Simulation summary

At the GGA-PBEsol level, tetragonal Co4CuFeSc2C2 (I4/mmm) shows a calculated band-gap energy of 0.00 eV.

At the GGA-PBEsol level, trigonal AlGa2N2P (P3m1) (+1% isotropic strain within the (11-20) plane) shows a DOS within ~0.2 eV of E_F of 0.102 states/eV per atom, a free-carrier plasma energy averaged over all directions of 2.250 eV, a direction-averaged ρλ of 50.06 10⁻¹⁶ Ω m², an energy relative to the unstrained structure of 2.473 meV atom⁻¹ and a ⟨σ_∥⟩ (tension positive) of 2.852 GPa.

According to LDA, monoclinic platinum nickel telluride (PtNiTe4) (C2/m) has a DOS within ~0.2 eV of E_F of 0.491 states/eV per atom.

According to HSEsol, rhombohedral PbAs2Te4 (R-3m) has a calculated band-gap energy of 0.72 eV.

According to HSE, cubic Hf-Au-Al compound HfAuAl (F-43m) has a formation energy of -0.59 eV atom⁻¹.

According to r2SCAN50, Pb2O3 (P21/c) (at 16 GPa) has a calculated E_g^dir of 4.556 eV.

Experiment gives ZrGeO4 (I41/a) a volume of 10.41 Å³/atom (diffraction). According to rigid-ion Morse (force field), ZrGeO4 (I41/amd) has a volume per atom of 11.8 Å³/atom.

According to GGA-PBEsol, RbNaH2I4 (I222) has a directionally averaged hole effective mass (harmonic mean) of 0.735 m₀, a Hill shear modulus of 3.83 GPa, a VRH Young's modulus of 10.07 GPa, a Voigt-Reuss-Hill Poisson ratio ν_VRH of 0.315 and a longitudinal wave speed c_L in a polycrystal of 1.951 km/s.

At the HSEsol level, CaLaPdGa (F-43m) (remark: without LO-TO splitting) shows an ω_max(Γ) of 182 cm-1.

At the HISS level, TiNiGe (Pnma) (+1.5% biaxial strain in the (001) plane) shows a calculated band-gap energy of 0.00 eV.

At the GGA-PBEsol level, CsYW2O8 (P-3m1) shows a Hill shear modulus of 13.35 GPa, a VRH Young's modulus of 33.57 GPa, a single-crystal elastic constant C11 of 61.72 GPa, a single-crystal elastic constant C12 of 28.29 GPa and a single-crystal elastic constant C13 of 9.98 GPa.

At the r2SCAN+SOC level, trigonal sodium thorium arsenide (Na2ThAs2) (P-3m1) (+2.4% isotropic strain within the (11-20) plane) shows an energy relative to the unstrained structure of 8.209 meV atom⁻¹ and a ⟨σ_∥⟩ (tension positive) of 1.990 GPa.

According to PET-OMAD-S (machine-learned potential), trigonal hafnium tantalum niobium carbide (Hf3Ta2NbC6) (P-3m1) has a formation energy of -0.90 eV atom⁻¹.

According to rev-vdW-DF2, Sn3Sb2 (P-3m1) has a DOS within ~0.2 eV of E_F of 0.491 states/eV per atom.

At the HSE level, rhombohedral ZnYPO (R-3m) (+6.75% [1-100]/[11-20] shear strain) shows a lowest zone-center optical phonon frequency (negative if imaginary) of 87.99 cm-1.

At the r²SCAN level, GeSiC2 (R3m) (+1% uniaxial strain along [0001]) shows a volume per atom of 11.7 Å³/atom.